Computed values

## Ga2AlBN4 [P-42m]
DFT (PBEsol) results
hole effective mass m$_h$* harmonically averaged over directions: 0.613 m_0
polycrystalline shear modulus in the Voigt-Reuss-Hill approximation: 140.7 GPa
E$_{VRH}$: 349.7 GPa
elastic constant C$_{11}$: 357.0 GPa
elastic constant C$_{12}$: 160.5 GPa

## PbGe3Te8 [P422]
r2SCAN meta-GGA results
N(E) within ~0.4 eV of E$_F$: 0.208 states/eV per atom
maximum phonon frequency at Γ (simulation cell): 167.7 1/cm

## GaBP2 [P-4m2]
DFT (PBEsol) results
remark: doubtful: the gap is so narrow that the bands may be inverted
electron band mass: 0.25 m_0

## MgZrZnSn [Pmmm]
SOGGA results
formation energy from the elements: -0.4 eV per atom

## Au$_3$PtCa$_2$ [#166]
DFT (PBEsol) results
cell volume per atom: 20 Å³ per atom

## ordered SnSe$_{0.75}$S$_{1.25}$ [#8]
HSE06+D3(BJ) results
cell volume per atom: 23 Å³ per atom

## ordered Hf$_{1.5}$Zr$_{0.5}$Sn [#115], -0.5% equibiaxial strain in (001)
r2SCAN meta-GGA results
out-of-plane strain ε$_⊥$ for the (001) orientation: 0.397 %

## Pd$_2$YLaO$_5$ [#6]
WC results
remark: doubtful
hole effective mass m$_h$* harmonically averaged over directions: 4.535 m_0

## V$_3$Ta$_4$ [#191]
HSE06 hybrid DFT results
N(E) within ~0.2 eV of E$_F$: 0.677 states/eV per atom

## GaIn$_2$BAs$_4$ [#25]
PET-OMAD-S (machine-learned potential) results
bulk modulus B: 67 GPa

## ordered SrS$_{0.5}$Se$_{0.5}$ [#123], -0.75% equibiaxial strain in (110)
r2SCAN meta-GGA results
strain energy E$_s$: 1.452 meV per atom
mean in-plane stress (negative in compression): -0.970 GPa

## CuAgWS4 [I222]
r²SCAN+rVV10 results
cell volume per atom: 22 Å³ per atom

## NbAlO$_4$ [#13], -2% equibiaxial strain in (100)
DFT (PBEsol) results
cell volume per atom: 10 Å³ per atom

## PtSe$_2$ [#58]
r2SCAN meta-GGA results
cell volume per atom: 21 Å³ per atom
observed: PtSe2 (P-3m1): volume = 20.18 Å³/atom (diffraction)

## Al$_3$CoNb$_3$Si$_2$ [#189]
SG4 results
theoretical band gap E$_g$: 0.0 eV

## AlO [I4/mmm]
HSE06 hybrid DFT results
theoretical E$_g$ (direct): 4.306 eV

## Hf4InAl [P-6m2]
r2SCAN meta-GGA results
remark: without LO-TO splitting
highest phonon wavenumber at q = 0 (without LO–TO splitting): 277 1/cm

## L12 SnPd$_3$ [#221], +2% equibiaxial strain in (110)
rSCAN results
theoretical band gap E$_g$: 0.0 eV

## AuSn2Sb [R-3m], +3% biaxial strain in the (0001) plane
PET-OMAD-S (machine-learned potential) results
remark: without LO-TO splitting
highest phonon wavenumber at q = 0 (without LO–TO splitting): 115 1/cm

## HSbS$_2$ [#12], +1.6% equibiaxial strain in (010)
r²SCAN+D3(BJ) results
remark: without LO-TO splitting
highest phonon wavenumber at q = 0 (without LO–TO splitting): 2608 1/cm

## Heusler AlCo$_2$Nb [#225], -0.8% equibiaxial strain in (001)
r2SCAN meta-GGA results
remark: without LO-TO splitting
highest phonon wavenumber at q = 0 (without LO–TO splitting): 332 1/cm

## ordered In$_{2.5}$Ga$_{0.5}$AsBi$_2$ [#5]
HSE06 hybrid DFT results
formation energy from the elements: -0.1 eV per atom

## InNaRbKF$_6$ [#216]
HSE06 hybrid DFT results
crystal density: 3.810 g cm⁻³
mean nearest-neighbour distance: 2.293 angstrom
unit cell dimension a: 8.689 angstrom
avg. distance from Rb to its 12 NNs: 3.074 angstrom
avg. distance from K to its 12 NNs: 3.074 angstrom

## HfZr2S2Se4 [P3m1], -1.5% biaxial strain in the (0001) plane
rVV10 results
lowest Γ-point phonon frequency excluding acoustic modes (imaginary reported as negative): 20.56 1/cm

## GaRhRuGe [#216]
DFT (PBEsol) results
cell volume per atom: 14 Å³ per atom

## antifluorite Li$_2$O, +4.5% uniaxial deformation along [001], cell otherwise fixed
rigid-ion Morse (force field) results
strain energy E$_s$: 8.888 meV per atom
uniaxial stress σ (positive in tension): 7.502 GPa

## ordered Mg$_{0.75}$Hg$_{0.25}$Te [#215], at a pressure of 8 GPa
HSE06 hybrid DFT results
remark: without LO-TO splitting
highest phonon wavenumber at q = 0 (without LO–TO splitting): 323 1/cm

## I2SeSn3Te [Cm]
HSE06 hybrid DFT results
avg. distance from Se to its 5 NNs: 2.981 angstrom
avg. distance from Te to its 5 NNs: 3.117 angstrom

## BiYMg$_2$O$_6$ [#146]
HISS results
electron band mass: 0.58 m_0

## ZnSrSbH [#156]
MACE-MPA-0 (machine-learned potential) results
elastic constant C$_{44}$: 35.96 GPa
Hill-averaged Poisson ratio: 0.226
longitudinal sound velocity v$_l$ (polycrystalline): 3.984 km s⁻¹
aggregate shear-wave velocity V$_S$: 2.369 km s⁻¹
Debye temperature derived from elastic moduli: 281.9 K

## ordered Cs$_{0.5}$Rb$_{0.5}$AlS$_2$ [#5], -1% [010] uniaxial strain
MACE-MPA-0 (machine-learned potential) results
strain energy E$_s$: 0.148 meV per atom
uniaxial stress σ (positive in tension): -0.156 GPa

## Sn$_2$AsSe [#166]
DFT (PBEsol) results
cell volume per atom: 25 Å³ per atom